crystal, symmetry, method, result, expt.
rhombohedral Ca4MnTe5, "R-3m, rhombohedral", DFT-r2SCAN, "largest site-resolved magnetic moment 4.56 Bohr magnetons; volume magnetization μ0M 0.00 T; lowest energy among non-FM spin configurations, referenced to FM -1 meV per magnetic atom", -
monoclinic FeGe4Mn3U2, "C2/m, monoclinic", DFT-r2SCAN, "largest site-resolved magnetic moment 3.65 Bohr magnetons; volume magnetization μ0M 0.53 T; abs(P(EF)) 49 %; lowest energy among non-FM spin configurations, referenced to FM -54 meV per magnetic atom", -
tetragonal AuCl6Cs2Mn, "I4/mmm, tetragonal", r2SCAN+U, "largest site-resolved magnetic moment 3.96 Bohr magnetons; volume magnetization μ0M 0.16 T; lowest energy among non-FM spin configurations, referenced to FM 8 meV per magnetic atom", -
cubic CsFeO2, -, DFT-PBE, largest site-resolved magnetic moment 3.15 Bohr magnetons; volume magnetization μ0M 0.00 T, "CsFeO2 (Pbca): ordered moment 3.9 μB (for Fe, neutron powder diffraction)"
CoMnO3, C2/m, DFT-r2SCAN, "largest site-resolved magnetic moment 2.59 Bohr magnetons; volume magnetization μ0M 0.00 T; abs(P(EF)) 100 %; lowest energy among non-FM spin configurations, referenced to FM -145 meV per magnetic atom", "CoMnO3 (ilmenite, R-3): saturation magnetisation 0.161 T (298 K)"
Fe2GeN3, Imm2, DFT-r2SCAN, largest site-resolved magnetic moment 3.14 Bohr magnetons; volume magnetization μ0M 0.00 T; abs(P(EF)) 0.0 %, -
cubic CoMnRhSi, "F-43m, cubic", DFT-PBE, "largest site-resolved magnetic moment 3.27 Bohr magnetons; volume magnetization μ0M 1.18 T; abs(P(EF)) 100 %; lowest energy among non-FM spin configurations, referenced to FM 100 meV per magnetic atom", -
trigonal BaFeNO, "P3_1, trigonal", r2SCAN+rVV10, "largest site-resolved magnetic moment 3.12 Bohr magnetons; volume magnetization μ0M 0.00 T; lowest energy among non-FM spin configurations, referenced to FM -732 meV per magnetic atom", -